First-principles data

r2SCAN+SOC run on NaTl [Fd-3m], (001) surface, 17.3 Å film (remark: doubtful) finished: density of states within about 0.2 eV of the Fermi energy = 0.362 states/eV per atom
DFT (LDA) run on (110)-oriented tetragonal AuSn3 surface [P4/mmm], 8.4 Å thin film (remark: doubtful: it includes the strain energy of another functional's geometry) finished: surface energy per unit area = 0.62 J/m²
DFT-PBEsol run on RbO3Cl [R3m] (remark: doubtful: it relaxed to a cell whose proportions differ from the given one's by over 8%) finished: volume = 16.8 Å^3/atom [expt.: volume = 17.51 Å³/atom (diffraction)]
DFT (LDA) run on monoclinic ZrSnSe4 [C2/m] finished: volume = 24.5 Å^3/atom